How well do first-principles methods describe post-perovskite CaIrO3?

Debye temperature
- calculated, r²SCAN: 469 K
- experiment: 433 K (polycrystal, calorimetric, Cp/T against T^2 below 14 K)

Bulk modulus
- calculated, RPBE: 144 GPa
- calculated, r²SCAN+D3: 185 GPa
- calculated, revPBE: 148 GPa
- calculated, GGA-PBEsol: 175 GPa
- calculated, r²SCAN: 180 GPa
- calculated, r²SCAN, Reuss's bound at 300 K: 169 GPa
- calculated, PBEsol, Reuss's bound at 300 K, on the crystal relaxed again in that: 165 GPa
- calculated, optB86b-vdW: 171 GPa
- calculated, r²SCAN+D4: 183 GPa
- calculated, GGA-PBE: 159 GPa
- calculated, LAK: 169 GPa
- calculated, vdW-DF-cx: 174 GPa
- calculated, vdW-DF2: 146 GPa
- calculated, LDA: 192 GPa
- experiment: 180.2 GPa (powder, in situ x-ray diffraction under pressure)
- experiment: 181 GPa (single crystal, single-crystal compression to 8 GPa)

Highest zone-center phonon (calculated without LO-TO splitting)
- calculated, r²SCAN: 650 cm⁻¹
- experiment: 712 cm⁻¹ (powder, Raman spectroscopy)

Net moment
- calculated, HSE: 0.2 μB/atom
- calculated, LDA: 0 μB/atom
- calculated, r²SCAN: 0.199 μB/atom
- calculated, LAK: 0.2 μB/atom
- calculated, PBEsol+SOC: 0.011 μB/atom
- calculated, GGA-PBE: 0.128 μB/atom
- calculated, MS2: 0.197 μB/atom
- calculated, vdW-DF-cx: 0.097 μB/atom
- calculated, rMS-RPBEl: 0.164 μB/atom
- calculated, AM05: 0.06 μB/atom
- calculated, GGA-PBEsol: 0.085 μB/atom
- calculated, OFR2: 0.155 μB/atom
- calculated, LDA (VWN): 0 μB/atom
- calculated, RPBE: 0.101 μB/atom
- experiment: 0.008 μB (saturation moment per atom, polycrystal, 5 K, SQUID magnetometry)

Band gap
- calculated, PBE0: 2.10 eV
- calculated, MS2: 0.00 eV
- calculated, AM05: 0.00 eV
- calculated, rMS-RPBEl: 0.00 eV
- calculated, LDA: 0.00 eV
- calculated, r²SCAN0: 2.48 eV
- calculated, vdW-DF-cx: 0.00 eV
- calculated, optB86b-vdW: 0.00 eV
- calculated, r²SCAN: 0.00 eV
- calculated, GGA-PBEsol: 0.00 eV
- calculated, BEEF-vdW: 0.00 eV
- calculated, PW91: 0.00 eV
- calculated, revPBE+D3: 0.00 eV
- calculated, HSE: 0.72 eV
- experiment: 0.34 eV (post-perovskite, resistivity)

Volume
- calculated, GGA-PBE: 11.62 Å³/atom
- calculated, r²SCAN, at 300 K with vibrations: 11.42 Å³/atom
- calculated, r²SCAN: 11.3 Å³/atom
- calculated, GGA-PBEsol: 11.13 Å³/atom
- calculated, optB88-vdW: 11.45 Å³/atom
- calculated, HSE: 11.26 Å³/atom
- calculated, revTPSS: 11.32 Å³/atom
- calculated, r²SCAN+D4: 11.21 Å³/atom
- calculated, SevenNet-0 (machine-learned potential): 11.67 Å³/atom
- calculated, vdW-DF-cx: 11.19 Å³/atom
- calculated, LAK: 11.62 Å³/atom
- calculated, LDA: 10.78 Å³/atom
- calculated, rev-vdW-DF2: 11.33 Å³/atom
- calculated, PBE0: 11.26 Å³/atom
- experiment: 11.31 Å³/atom (205 K, diffraction)
- experiment: 11.34 Å³/atom (298 K, diffraction)